With PBEsol, we obtain for CNTiV (R3m, No. 160) (7.5 GPa) a volume of 8.9 Å³ per atom. Calculations on SrSc2O4 (Fd-3m) with MACE-MPA-0 (machine-learned potential) yield a volume of 14.4 Å³ per atom. Calculations on Al2Li2SSe3 (C2, No. 5) with PET-OMAD-S+D3(BJ) (machine-learned potential) yield a volume of 21.1 Å³ per atom. With PBEsol, we obtain for Cd2CsKPo2S (Cm, No. 8) (+2.4% biaxial strain parallel to (001)) a volume of 36.8 Å³ per atom. Calculations on CdCuMgSe4Zn (I-4, No. 82) (4 GPa) with r2SCAN+D4 yield a volume of 22.8 Å³ per atom. With HSE06+D3(BJ), we obtain for F5SSeSi (Cm, No. 8) a volume of 15.0 Å³ per atom. With HSE06, we obtain for GeInTe2 (R-3m, No. 166) (+3% biaxial strain parallel to (0001)) a volume of 28.8 Å³ per atom. With r2SCAN, we obtain for Fe2In3Ru (P4/mmm, No. 123) (remark: doubtful) a volume of 16.5 Å³ per atom. Calculations on InGaO2 (R-3m) with HSE06 yield a volume of 12.6 Å³ per atom. With PET-OMat-S (machine-learned potential), we obtain for InLaMgZn2 (I-4m2, No. 119) a volume of 22.9 Å³ per atom. With HSE06, we obtain for ordered Zr0.75Ti0.25O2 (P-43m, No. 215) a volume of 10.8 Å³ per atom. With OFR2, we obtain for Mg2SbSc (P4/mmm, No. 123) a volume of 21.2 Å³ per atom. With PBEsol, we obtain for As2Ga3InP2 (P3m1, No. 156) a volume of 22.7 Å³ per atom. Calculations on B3N2P (Imm2, No. 44) with GFN1-xTB (tight binding) yield a volume of 7.8 Å³ per atom. Experiment gives unstrained AlPO4 (P3121) a volume of 12.86 Å³/atom (diffraction). With HSE06, we obtain for cristobalite-type aluminum phosphate (I-4, No. 82) (-3% biaxial strain parallel to (001)) a volume of 15.2 Å³ per atom. Calculations on AuTiV2 (F-43m, No. 216) with r2SCAN yield a volume of 14.9 Å³ per atom.